Crystal	Space group	Case	Method	Remark	Result	experimental value
Ru₂SrBaO₆	Imm2	-	HSEsol	-	computed band gap 0.0 eV	-
Zn₂Na₂CSe	P4mm	[001] axis strained uniaxially by -2.4%	GGA-PBEsol	-	mean electron mass 0.12 m_e	-
Li₅PS₄Cl₂	Amm2	-	GGA-PBE	-	volume 19 Å³/atom	-
MnKSb	P4/nmm	-	GGA-PBE	-	volume 29 Å³/atom	volume 29.00 Å³/atom (diffraction)
VCl₂	C2/m	(001) plane strained biaxially by -2%	DFT-LDA	-	largest spin moment on one atom 2.814 μB	-
SiSn	C2/c	-0.5% biaxial strain in the (001) plane	MACE-MPA-0 (machine-learned potential)	-	volume 27 Å³/atom	-
B4 MgO	-	-	GW (G0W0 from PBE)	-	computed band gap 5.7 eV	MgO (rocksalt, Fm-3m): band gap 7.77 eV (300 K)
L12 FeNi₃	-	+3% (001) biaxial strain, out-of-plane dimension fixed	GGA-PBEsol	-	mean distance to the nearest neighbour 2.503 Å; shortest distance from Ni to its first shell of neighbours 2.503 Å; longest distance from Ni to its first shell of neighbours 2.539 Å	-
cubic SrZrO3	Pm-3m	-	GGA-PBE	-	bulk modulus 154 GPa	SrZrO3 (Pnma): bulk modulus 157 GPa (powder, quoted from McKnight et al. and Knight and Bull)
AgSbSe₂	P3m1	4 GPa	DFT-LDA	doubtful: the gap is so narrow that the bands may be crossed or inverted	computed smallest direct gap 0.078 eV	-
In₂Ni₃PBr	R3m	(0001) plane strained biaxially by +2%	GGA-PBEsol	-	volume 17 Å³/atom	-
LaBiIn2O6	R32	-	GGA-PBEsol	-	density 8.070 g/cm³; mean distance to the nearest neighbour 2.178 Å; lattice constant a 5.868 Å; lattice constant c 13.94 Å; mean distance from the In site to its 6 nearest neighbours 2.149 Å	-